* Na₂H₈AsPO₁₀ (Pm, monoclinic): LAK computed band gap 4.94 eV
* NbW₂C₃ (P6̄m2, hexagonal), P3m1 atomic arrangement with 33% mixed pairs: r2SCAN (remark: doubtful) density of states within about 0.4 eV of the Fermi level 0.284 states/eV per atom
* B2 KCl: GW (G0W0 from PBE) computed band gap 7.62 eV; vs measured: KCl (rocksalt, Fm-3m): band gap 8.6 eV (80 K, direct, Γ15(3/2)-Γ1 interband threshold, optical absorption)
* Li2HgGa2As (P3m1): PET-OMAD-S (machine-learned potential) elastic constant C11 55.97 GPa, elastic constant C12 57.48 GPa, elastic constant C13 34.24 GPa, elastic constant C33 71.16 GPa, elastic constant C44 19.60 GPa
* B₅As₂Sb₃ (R3m, rhombohedral): PET-OMat-S (machine-learned potential) bulk modulus 106 GPa
* InGaPSb (I4̄m2, tetragonal): PBE energy of formation -0.15 eV/atom
* Y₂GaAlO₆ (P6̄m2, hexagonal), with the lattice vectors of Sc₂GaAlO₆: HSEsol computed band gap 5.25 eV
* SnZnO₂ (R3m, rhombohedral): PBE mean electron mass 0.48 m_e
* Ga₃AlB₂N₆ (Cm, monoclinic), at 5 GPa: HSE06@PBE computed band gap 4.24 eV
* beta-V2N (P-31m), +0.5% uniaxial strain along [11-20]: PBEsol density of states within about 0.2 eV of the Fermi level 0.552 states/eV per atom, energy relative to the unstrained cell 0.285 meV/atom, uniaxial stress, positive in tension 1.858 GPa
* Mg₃As₂ (Pn3̄m, cubic): MACE-MPA-0 (machine-learned potential) volume 24.4 Å³/atom; vs measured: volume 22.70 Å³/atom (diffraction)
* chalcopyrite CuGaSe₂: MACE-MPA-0 (machine-learned potential) lowest optical phonon at the zone centre (negative if imaginary) 64.39 cm⁻¹
* InGa₂AlO₆ (R3, rhombohedral), [11̄00] axis strained uniaxially by -1.5%: HSE06@PBE computed band gap 4.64 eV
* ScGaAl2O6 (R3): MACE-MPA-0+D3(BJ) (machine-learned potential) bulk modulus 208 GPa
* Al2AsBi (P-4m2): PBEsol lowest optical phonon at the zone centre (negative if imaginary) 53.37 cm⁻¹
* CdMnSeTe (R3m), spins ferromagnetic: PBEsol lattice constant a 4.362 Å, lattice constant c 21.13 Å, density 5.352 g/cm³, mean distance to the nearest neighbour 2.622 Å
* Fe₂CoNi (P4/mmm, tetragonal): PBEsol net moment 1.94 μB/atom
* HfZrC₂ (P4/mmm, tetragonal), [100] axis strained uniaxially by -1.5%: rSCAN density of states within about 0.2 eV of the Fermi level 0.118 states/eV per atom
* Mg₃Zn₅O₈ (Pm, monoclinic): PET-OMAD-S+D3(BJ) (machine-learned potential) volume 11.6 Å³/atom
* SnGeSeTe (P4/mmm, tetragonal): PBE volume 28.4 Å³/atom
* Ga₃AlPBi₃ (Cm, monoclinic), with the lattice vectors of Ga₃AlPSb₃: WC computed band gap 0.00 eV
* CaCuOTe (Pmmm): SCAN density of states within about 0.2 eV of the Fermi level 0.347 states/eV per atom, mean Fermi velocity 4.681 10⁵ m/s
* tetragonal ZrOS (P4/nmm, tetragonal), (001)-plane biaxial strain: +2%: r2SCAN volume 14.1 Å³/atom; vs measured: unstrained ZrOS (P213): volume 15.40 Å³/atom (diffraction)
* Si7Ge3Sn4 (R3m), +3% biaxial strain in the (10-10) plane: PBE computed band gap 0.00 eV
* SnGe₂SiO₈ (C2, monoclinic), (100)-plane biaxial strain: +3%: PBEsol lattice constant a 6.952 Å, lattice constant b 7.223 Å, lattice constant c 7.643 Å, density 3.635 g/cm³, mean distance to the nearest neighbour 1.720 Å, shortest distance from Ge to its first shell of neighbours 1.745 Å
* NbZn₂ (Fd3̄m, cubic): r2SCAN+SOC volume 14.7 Å³/atom; vs measured: NbZn2 (P63/mmc): volume 15.02 Å³/atom (diffraction)
* ZnPbS₂ (P4mm, tetragonal): r2SCAN lattice constant a 4.839 Å, lattice constant c 4.001 Å, density 5.968 g/cm³, mean distance to the nearest neighbour 2.537 Å
* Hg₅S₃Te₂ (I4/mmm, tetragonal): LDA density of states within about 0.2 eV of the Fermi level 0.413 states/eV per atom
* ZrCoNiSi₂ (I4̄m2, tetragonal): PW91 net moment 0.10 μB/atom
* MnCoF₄ (Cmmm, orthorhombic), [100] axis strained uniaxially by +1.6%: PBEsol density of states at the Fermi level 0.284 states/eV per atom, spin polarisation near the Fermi level 100 %, largest spin moment on one atom 4.482 μB, energy relative to the unstrained cell 0.885 meV/atom, uniaxial stress, positive in tension 2.143 GPa
* MnCo₄Ni₃ (P4̄m2, tetragonal): PET-OMat-S (machine-learned potential) volume 11.1 Å³/atom
* In₃Al₅N₈ (P3m1, trigonal): r2SCAN volume 12.3 Å³/atom